First-principles data

Compound	Space group	Case	Method	Remark	Result	measured
ScMnNi4In2	R-3m, No. 166	-	MACE-MPA-0 (machine-learned potential)	-	G_VRH 38.38 GPa; Hill-averaged Young's modulus 104.2 GPa; elastic stiffness constant C11 201.5 GPa; elastic stiffness constant C12 91.58 GPa; elastic stiffness constant C13 70.40 GPa; elastic stiffness constant C33 223.8 GPa	-
Hg2SeTe	P3m1, No. 156	keeping the Cd2SeTe lattice	LDA	doubtful	G_VRH 11.62 GPa; Hill-averaged Young's modulus 32.71 GPa; elastic stiffness constant C11 74.43 GPa; elastic stiffness constant C12 55.93 GPa; elastic stiffness constant C13 44.80 GPa; elastic stiffness constant C33 92.01 GPa	-
In7AlAs3Sb5	P3m1, No. 156	-	PET-OMat-S (machine-learned potential)	-	G_VRH 19.71 GPa; Hill-averaged Young's modulus 51.06 GPa; elastic stiffness constant C11 68.19 GPa; elastic stiffness constant C12 31.56 GPa; elastic stiffness constant C13 22.53 GPa; elastic stiffness constant C33 84.80 GPa	-
cubic indium(III) nitride	-	-	PBE+D3	-	G_VRH 51.81 GPa; Hill-averaged Young's modulus 137.0 GPa; energy relative to wurtzite 9.65 meV per atom; ν (Hill average) 0.322; empirical-model Hv 7.823 GPa; longitudinal wave speed c_L in a polycrystal 5.390 km/s	InN (wurtzite, P63mc): Knoop hardness = 1140 kgf/mm²
Cd3Hg3S5Te	P3m1, No. 156	-	PET-OMat-S (machine-learned potential)	-	G_VRH 15.35 GPa; Hill-averaged Young's modulus 41.51 GPa; elastic stiffness constant C11 66.67 GPa; elastic stiffness constant C12 38.25 GPa; elastic stiffness constant C13 32.76 GPa; elastic stiffness constant C33 79.69 GPa	-
BaCdW2O8	I-4, No. 82	-	PET-MAD-S 1.6 (machine-learned potential)	-	G_VRH 8.64 GPa; Hill-averaged Young's modulus 25.03 GPa; elastic stiffness constant C11 126.7 GPa; elastic stiffness constant C12 67.79 GPa; elastic stiffness constant C13 62.89 GPa; elastic stiffness constant C33 102.6 GPa	-
Sr2NbSnO6	P4/mmm	-	SevenNet-l3i5 (machine-learned potential)	-	G_VRH 72.69 GPa; Hill-averaged Young's modulus 187.3 GPa; elastic stiffness constant C11 298.4 GPa; elastic stiffness constant C12 68.80 GPa; elastic stiffness constant C13 83.34 GPa; elastic stiffness constant C33 263.0 GPa	-
TaNbC	P3m1, No. 156	-	PET-OMAD-S (machine-learned potential)	-	G_VRH 89.58 GPa; Hill-averaged Young's modulus 235.2 GPa; elastic stiffness constant C11 384.4 GPa; elastic stiffness constant C12 109.7 GPa; elastic stiffness constant C13 132.1 GPa; elastic stiffness constant C33 371.0 GPa	-
In5GaPAs5	P3m1, No. 156	-	PET-OMat-S+D3(BJ) (machine-learned potential)	-	G_VRH 27.25 GPa; Hill-averaged Young's modulus 70.43 GPa; elastic stiffness constant C11 97.85 GPa; elastic stiffness constant C12 38.57 GPa; elastic stiffness constant C13 31.56 GPa; elastic stiffness constant C33 109.0 GPa	-
MgHgSe2	P-4m2, No. 115	keeping the CdHgSe2 lattice	GGA-PBE	-	G_VRH 15.41 GPa; Hill-averaged Young's modulus 40.18 GPa; elastic stiffness constant C11 60.28 GPa; elastic stiffness constant C12 15.79 GPa; elastic stiffness constant C13 27.32 GPa	-
Bi4SbO4I	C2/m, No. 12	-	MACE-MPA-0 (machine-learned potential)	-	G_VRH 26.08 GPa; Hill-averaged Young's modulus 66.55 GPa	-
CoNiAl2	P2/m, No. 10	-	PET-OMat-S (machine-learned potential)	-	G_VRH 69.27 GPa; Hill-averaged Young's modulus 182.2 GPa; ν (Hill average) 0.315; longitudinal wave speed c_L in a polycrystal 6.529 km/s; polycrystalline shear wave velocity 3.392 km/s; Debye temperature from elastic constants 496.0 K	-
CaMg2Sb2	P-3m1	on the lattice of CaMg2Bi2	GGA-PBEsol	-	G_VRH 24.19 GPa; Hill-averaged Young's modulus 58.50 GPa; elastic stiffness constant C11 69.69 GPa; elastic stiffness constant C12 21.28 GPa; elastic stiffness constant C13 15.81 GPa	-
NbWSi4	F222	-	PET-OMat-S (machine-learned potential)	-	G_VRH 117.7 GPa; Hill-averaged Young's modulus 291.9 GPa	-
rock-salt zinc(II) oxide	Fm-3m, No. 225	-	SevenNet-l3i5+D3(BJ) (machine-learned potential)	-	G_VRH 66.09 GPa; Hill-averaged Young's modulus 176.6 GPa; E − E(P42/mnm) 59.88 meV per atom; ν (Hill average) 0.336; longitudinal wave speed c_L in a polycrystal 6.277 km/s; polycrystalline shear wave velocity 3.121 km/s	ZnO (P63mc): Young's modulus = 123 GPa, Poisson's ratio = 0.345 (isotropic average of measured elastic constants), longitudinal speed of sound = 6.37 km/s (303 K); ZnO (wurtzite, P63mc): shear modulus = 45 GPa; ZnO (zincite, P63mc): transverse speed of sound = 2.95 km/s
zinc-blende gallium(III) phosphide	F-43m, No. 216	-	GGA-PBEsol	-	G_VRH 53.22 GPa; Hill-averaged Young's modulus 132.0 GPa; elastic stiffness constant C11 134.4 GPa; elastic stiffness constant C12 59.62 GPa; elastic stiffness constant C44 67.39 GPa	shear modulus = 55.3 GPa (isotropic average of measured elastic constants), Young's modulus = 142 GPa, C11 = 140.5 GPa (298 K), C12 = 62.5 GPa (cubic, single crystal), C44 = 70.47 GPa (single crystal, 300 K)
rock-salt SrO	Fm-3m	-	PET-MAD-S 1.6+D3(BJ) (machine-learned potential)	-	G_VRH 61.14 GPa; Hill-averaged Young's modulus 150.5 GPa; elastic stiffness constant C11 187.2 GPa; elastic stiffness constant C12 46.15 GPa; elastic stiffness constant C44 55.58 GPa; ν (Hill average) 0.231	shear modulus = 59 GPa (rocksalt), Young's modulus = 146.9 GPa (240 K, Hill average of single-crystal elastic constants), C11 = 173 GPa, C12 = 45 GPa (NaCl type, single crystal, 298 K), C44 = 56 GPa, Poisson's ratio = 0.235 (isotropic average of measured elastic constants)
W2Ta2Si3Ge	Pmm2, No. 25	-	PET-OMAD-S (machine-learned potential)	-	G_VRH 64.31 GPa; Hill-averaged Young's modulus 173.5 GPa	-
TiRuIrAl	P4mm, No. 99	-	PET-OMat-S (machine-learned potential)	-	G_VRH 108.4 GPa; Hill-averaged Young's modulus 278.2 GPa; elastic stiffness constant C11 333.2 GPa; elastic stiffness constant C12 167.6 GPa; elastic stiffness constant C13 132.1 GPa; elastic stiffness constant C33 391.9 GPa	-
WVN2	C2/c, No. 15	-	PET-OMat-S (machine-learned potential)	-	G_VRH 233.7 GPa; Hill-averaged Young's modulus 572.3 GPa; ν (Hill average) 0.224; longitudinal wave speed c_L in a polycrystal 7.577 km/s; polycrystalline shear wave velocity 4.518 km/s; Debye temperature from elastic constants 702.4 K	-
In4GaSb3As2	Imm2, No. 44	-	PET-MAD-S 1.6 (machine-learned potential)	-	G_VRH 24.67 GPa; Hill-averaged Young's modulus 63.22 GPa	-
LaLuAl2O6	P-3m1, No. 164	-	SevenNet-l3i5 (machine-learned potential)	-	G_VRH 63.65 GPa; Hill-averaged Young's modulus 168.8 GPa; elastic stiffness constant C11 202.2 GPa; elastic stiffness constant C12 116.4 GPa; elastic stiffness constant C13 146.2 GPa; elastic stiffness constant C33 263.3 GPa	-
GaAlNP	P3m1, No. 156	-	r²SCAN	-	G_VRH 58.02 GPa; Hill-averaged Young's modulus 148.9 GPa; elastic stiffness constant C11 177.4 GPa; elastic stiffness constant C12 82.73 GPa; elastic stiffness constant C13 61.06 GPa; elastic stiffness constant C33 278.4 GPa	-
TaMn6Al3As3	P-6m2, No. 187	-	PET-OMat-S (machine-learned potential)	-	G_VRH 92.45 GPa; Hill-averaged Young's modulus 223.2 GPa; elastic stiffness constant C11 284.2 GPa; elastic stiffness constant C12 94.99 GPa; elastic stiffness constant C13 36.14 GPa; elastic stiffness constant C33 252.7 GPa	-